ScRhPd2H2 [I4/mmm, tetragonal]
functional: r2SCAN
total magnetic moment per atom: 0.0 μB/atom

LiTiNSe [Pmmn, orthorhombic]
functional: r2SCAN+rVV10
cell volume per atom: 14 Å³/atom

CaSn2O5 [Cmcm, orthorhombic]
functional: r2SCAN
vertical energy spacing from the valence band edge to the next band below: 0.28 eV
closest approach in energy of the next band to the lowest conduction band in the vicinity of the CBM: 1.86 eV
minimum splitting between the top two valence bands near the VBM: 0.11 eV

Cs2Se2O5 [C2/c, monoclinic]
functional: r2SCAN+rVV10
cell volume per atom: 22 Å³/atom

BaCu2Ge2 [I4/mmm]
functional: PBE
density ρ: 6.63 g/cm3
decomposition energy ΔEd (compound minus competing phases): 2 meV atom⁻¹
cohesive energy per atom: 3.61 eV per atom
density of states at the Fermi energy: 0.39 per eV per atom

KBeBr2Cl [C2/m, monoclinic]
functional: r2SCAN+rVV10
remark: without LO-TO splitting
highest optical phonon frequency at Γ: 591 cm-1

Cs4BaI6 [P4/mmm, tetragonal]
functional: r2SCAN+rVV10
minimum optical vibrational frequency: 27 cm-1
highest vibrational frequency: 103 cm-1

Zn3BeTe4 [R3m, rhombohedral]
functional: r2SCAN+rVV10
computed Kane energy at the minimum direct band gap: 8.83 eV
computed absorption onset offset E_onset − Eg: 0.10 eV

ordered BiI0.75Br0.25 [Cm, monoclinic]
functional: r2SCAN+rVV10
total magnetic moment per atom: 0.0 μB/atom

GeBrF [Pnma, orthorhombic]
functional: rev-vdW-DF2
density ρ: 3.84 g/cm3

elpasolite Cs2AgBiBr6, gap: HSE06
functional: the Bethe-Salpeter equation (on r2SCAN's bands)
S1 exciton binding energy (BSE): 0.396 eV
energy of the first bright exciton relative to the lowest singlet exciton: 60 meV
first bright exciton's total oscillator strength: 4.33 per nm³
oscillator strength of the first bright exciton along its strongest polarization direction: 4.3 per nm³
energy of the lowest singlet exciton relative to the lowest triplet: 113.5 meV

NaSnP [R3m, rhombohedral]
functional: r2SCAN, of the electrons alone, at long wavelengths
real part of the refractive index: 3.000
birefringence Δn: 0.707

Ru2RhPt4H [I4/mmm]
functional: r2SCAN, from the optical spectrum
Drude plasma frequency: 6.35 eV

SrPtB [P-6m2, hexagonal]
functional: PBEsol
total magnetic moment per atom: 0.0 μB/atom

HoCuS2 [P3m1, trigonal], temperature: 300, carriers: holes, doping: 19
functional: derived from HSE06 and from r2SCAN's bands with HSE06's correction to the gap (with spin-orbit coupling)
remark: 4f levels left out
computed electronic band gap Eg with SOC included: 2.23 eV

LiCaAs [Pnma]
functional: HSE06
computed smallest valence-to-conduction band separation at the same k-point: 1.84 eV

LaPd2In [Fm-3m]
functional: PET-OMat, harmonic, on a structure that the potential relaxed and DFT didn't
MLIP-predicted lowest ω_opt(Γ) (< 0 if imaginary): -13 cm-1
highest zone-centre mode wavenumber from an ML force field neglecting LO/TO splitting: 130 cm-1
lowest vibrational wavenumber among modes that double the unit cell (machine-learned force field, negative when imaginary): -33 cm-1
wavenumber of the largest imaginary mode from a machine-learned force field (written as negative, 0 if absent): -37 cm-1
highest phonon frequency from a machine-learned interatomic potential: 142 cm-1

PtGe2 [Pnnm, orthorhombic]
functional: r2SCAN with the coupling to phonons
electronic specific heat coefficient γ calculated with r2SCAN: 3.42 mJ/(mol K²)

ThPt [Cmcm, orthorhombic]
functional: phonons alone in r2SCAN, at 300 K
electron mean free path λ at 300 K (r2SCAN): 9.3 nm

LaAl2C2 [P-3m1, trigonal]
functional: r2SCAN
ρ(300 K) for 8 nm × 8 nm wire from r2SCAN: 26.7 μΩ cm

LiPtBe2 [Fm-3m, cubic]
functional: r2SCAN
total magnetic moment per atom: 0.0 μB/atom

RbNbB2O6 [Cc, monoclinic]
functional: r2SCAN
cell volume per atom: 14 Å³/atom
observed: RbNbB2O6 (Pc): volume 13.71 Å³/atom (diffraction)

LiBeSb [P63mc, hexagonal]
functional: HSE06
computed band gap: 1.3 eV

Rb4BeP2 [R-3m, rhombohedral]
functional: HSE06
computed band gap: 1.7 eV